DFT results

## MgS in P63mc, +1.5% biaxial strain in the (0001) plane
DFT (PBEsol) results
average volume per atom: 22.9 Å³/atom
lab value: unstrained MgS (Fm-3m): volume 17.61 Å³/atom (diffraction)

## MoGeSi in I4mm
PET-MAD-S 1.6 (machine-learned potential) results
average volume per atom: 14.1 Å³/atom

## C, 2D slab
revPBE results
lowest q = 0 optical phonon frequency ν_opt (minus sign if imaginary): 861.4 cm^-1

## CaMn2As2O8 in R-3
PBE+U results
magnetic moment: 0.00 μB per atom

## FeAu2Ni in P4/mmm, on the lattice of FePt2Ni
DFT (PBE) results
N(E) within ~0.2 eV of E_F: 1.334 states/eV per atom
avg. Fermi velocity v_F: 1.990 10⁵ m/s
spin polarization ratio near the Fermi energy: -78.85 %
max. atomic spin moment m_s: 3.005 μ_B

## K2Ag2SiGeO6 in C2
PBE+D3(BJ) results
remark: doubtful: it includes the strain energy of another functional's geometry
formation energy per atom: -1.51 eV atom⁻¹

## HfZrCoP in P21/m, -1.5% uniaxial strain along [100]
PET-OMat-S (machine-learned potential) results
strain energy E_s: 2.202 meV per atom
uniaxial stress σ (positive in tension): -2.852 GPa

## LiRhAl2 in Fm-3m
DFT (r2SCAN) results
bulk modulus K: 130 GPa